Benchmark for B1 NdTe

### Formation energy
| source | value | notes |
|---|---|---|
| measured | -72 kcal/mol, or -1.56 eV/atom | formation enthalpy, 298 K |
| PBEsol | -1.455 eV/atom | calculated |
| r²SCAN+rVV10 | -1.689 eV/atom | calculated |
| PBE | -1.421 eV/atom | calculated |
| the RPA on formation and cohesion (on r²SCAN's orbitals) | -1.46 eV/atom | calculated |
| r2SCAN | -1.675 eV/atom | calculated |

### Lattice constant a
| source | value | notes |
|---|---|---|
| measured | 6.282 Å | diffraction |
| measured | 6.249 Å | NaCl type |
| measured | 6.262 Å | diffraction |
| PBE | 6.444 Å | calculated |

### Volume
| source | value | notes |
|---|---|---|
| measured | 30.69 Å³/atom | diffraction |
| measured | 30.50 Å³/atom | diffraction |
| PBEsol | 30.75 Å³/atom | calculated |
| r2SCAN | 32.2 Å³/atom | calculated |
| PBE | 33.46 Å³/atom | calculated |
| MACE-MPA-0 (machine-learned potential) | 32.12 Å³/atom | calculated |
| r²SCAN+rVV10 | 31.69 Å³/atom | calculated |
| PET-OMat-S (machine-learned potential) | 32.19 Å³/atom | calculated |
| PBE+U | 32.31 Å³/atom | calculated |

### Density
| source | value | notes |
|---|---|---|
| measured | 7.4 g/cm³ | cubic, theoretical density |
| r²SCAN+rVV10 | 7.12 g/cm³ | calculated |
| PBE | 6.746 g/cm³ | calculated |
| r2SCAN | 7.02 g/cm³ | calculated |
| PBEsol | 7.34 g/cm³ | calculated |